{"formula": "tetragonal lithium perchlorate", "sg": "No. 141", "xc": "rev-vdW-DF2", "net magnetization [μB/atom]": 0.0}
{"formula": "VWC2", "sg": "P63/mmc", "xc": "DFT-PBE", "cell volume per atom [Å^3/atom]": 10}
{"formula": "hexagonal TlCu3S2", "sg": "No. 194", "xc": "DD-r²SCANH with spin-orbit coupling", "excess of the smallest direct bandgap over the fundamental bandgap at the DD-r2SCANH level [eV]": 0.03}
{"formula": "monoclinic KNa5O3", "sg": "No. 11", "xc": "DFT-PBE", "calculated minimum direct band gap [eV]": 1.85}
{"formula": "trigonal Na2MnTeO6", "sg": "No. 163", "xc": "r²SCAN+U", "crystal density [g cm⁻³]": 4.53, "formation energy ΔE_cp relative to the most competing phases [meV/atom]": -67}
{"formula": "orthorhombic VI2Br", "sg": "No. 63", "xc": "r²SCAN+rVV10", "crystal density [g cm⁻³]": 4.87, "formation energy ΔE_cp relative to the most competing phases [meV/atom]": 19, "cohesive energy per atom [eV atom⁻¹]": 3.17, "electronic density of states at the Fermi level N(E_F) [per eV per atom]": 0.25}
{"formula": "orthorhombic BaMn4GeSe3", "sg": "No. 38", "xc": "DFT-r2SCAN", "cell volume per atom [Å^3/atom]": 29}
{"formula": "monoclinic Na4Ni2Mn3O10", "sg": "No. 5", "xc": "DFT-PBE", "highest magnetic moment on any atom [μB]": 2.42, "net magnetization [T]": 0.29, "energy of the lowest non-ferromagnetic order relative to the ferromagnetic state [meV per magnetic atom]": -61.3}
{"formula": "orthorhombic Ca2Co2Si", "sg": "No. 71", "xc": "DFT-r2SCAN", "modulus of rigidity (G) [GPa]": 37, "elastic modulus [GPa]": 95}
{"formula": "orthorhombic Mn5Ga2Sn", "sg": "No. 44", "xc": "r²SCAN+rVV10", "highest magnetic moment on any atom [μB]": 3.72, "net magnetization [T]": 0.00, "modulus of the electron spin polarization P(E_F) [%]": 0.0, "energy of the lowest non-ferromagnetic order relative to the ferromagnetic state [meV per magnetic atom]": -103}
{"formula": "tetragonal CsLiTe", "sg": "No. 129", "xc": "DFT-r2SCAN", "crystal density [g cm⁻³]": 4.16, "formation energy ΔE_cp relative to the most competing phases [meV/atom]": -42, "cohesive energy per atom [eV atom⁻¹]": 2.77}
{"formula": "LaTaO4", "sg": "Cmc21", "xc": "r²SCAN+rVV10", "E_form [eV atom⁻¹]": -3.6}
{"formula": "CoRhGe2", "sg": "Pmn21", "xc": "DFT-r2SCAN", "calculated energy band gap [eV]": 0.0}
{"formula": "monoclinic Ti2FeSi2", "sg": "No. 12", "xc": "DFT-r2SCAN", "highest magnetic moment on any atom [μB]": 1.06, "net magnetization [T]": 0.00, "modulus of the electron spin polarization P(E_F) [%]": 0.0, "energy of the lowest non-ferromagnetic order relative to the ferromagnetic state [meV per magnetic atom]": -19}
{"formula": "monoclinic Na5NbO5", "sg": "No. 15", "xc": "DFT-r2SCAN", "cell volume per atom [Å^3/atom]": 14, "experiment": "volume 13.87 Å³/atom (diffraction)"}
{"formula": "hexagonal beryllium diboride", "sg": "No. 186", "xc": "DFT-r2SCAN", "B_0 [GPa]": 171, "experiment": "BeB2 (P6/mmm): bulk modulus 163 GPa (ceramic, contains a small amount of Be2B, sample density 2.25 g/cm3)"}
{"formula": "KHgSb", "sg": "P63/mmc", "xc": "HSEsol", "net magnetization [μB/atom]": 0.0}
{"formula": "tetragonal CrSnF6", "sg": "No. 139", "xc": "r²SCAN+U", "highest magnetic moment on any atom [μB]": 3.14, "net magnetization [T]": 0.35, "energy of the lowest non-ferromagnetic order relative to the ferromagnetic state [meV per magnetic atom]": 2.9}
{"formula": "cubic Mn2TaSn", "sg": "No. 225", "xc": "DFT-r2SCAN", "net magnetization [μB/atom]": 1.3}
{"formula": "Ba4NBr4F", "sg": "I222", "xc": "HSE06 under pressure (with r²SCAN+rVV10's cells and pressures)", "HSE06 minimum direct gap deformation potential dE_g^dir/d ln V [eV]": 3.33}
{"formula": "rhombohedral KIO3", "sg": "R3m", "xc": "DFT-r2SCAN", "crystal density [g cm⁻³]": 3.98, "cohesive energy per atom [eV atom⁻¹]": 3.11, "experiment": "KIO3 (P1): density 3.89 g/cm³ (298 K)"}
{"formula": "Cs2ThCl6", "sg": "P-3m1", "xc": "r²SCAN+rVV10", "cell volume per atom [Å^3/atom]": 33, "experiment": "volume 33.68 Å³/atom (diffraction)"}
{"formula": "cubic LiPd3", "sg": "No. 221", "xc": "DFT-PBE", "E_form [eV atom⁻¹]": -0.3}
{"formula": "rhombohedral Mn4Co3Al", "sg": "No. 160", "xc": "DFT-r2SCAN", "crystal density [g cm⁻³]": 7.21, "cohesive energy per atom [eV atom⁻¹]": 4.09, "electronic density of states at the Fermi level N(E_F) [per eV per atom]": 0.32}
{"formula": "trigonal RbScSiO4", "sg": "No. 159", "xc": "DD-r²SCANH with spin-orbit coupling", "calculated energy band gap [eV]": 8.0}
{"formula": "tetragonal BaAg(CN)3", "sg": "No. 129", "xc": "DFT-r2SCAN", "crystal density [g cm⁻³]": 3.54, "formation energy ΔE_cp relative to the most competing phases [meV/atom]": 334, "cohesive energy per atom [eV atom⁻¹]": 5.40}
{"formula": "hexagonal NbCo3B2", "sg": "No. 191", "xc": "DFT-r2SCAN", "cell volume per atom [Å^3/atom]": 10}
{"formula": "triclinic Pb7Fe7F34", "sg": "No. 2", "xc": "r²SCAN+U", "E_form [eV atom⁻¹]": -2.6}
{"formula": "tetragonal MnCuP", "sg": "No. 129", "xc": "r²SCAN+rVV10", "cell volume per atom [Å^3/atom]": 13}
{"formula": "stishovite-type beryllium difluoride", "xc": "DFT-HSE06", "net magnetization [μB/atom]": 0.0}
{"formula": "Tl3MnFeS4", "sg": "C2", "xc": "DFT-r2SCAN", "highest magnetic moment on any atom [μB]": 3.62, "net magnetization [T]": 0.00, "energy of the lowest non-ferromagnetic order relative to the ferromagnetic state [meV per magnetic atom]": -505}
{"formula": "hexagonal SrCu3", "sg": "No. 189", "xc": "DFT-r2SCAN", "cell volume per atom [Å^3/atom]": 21}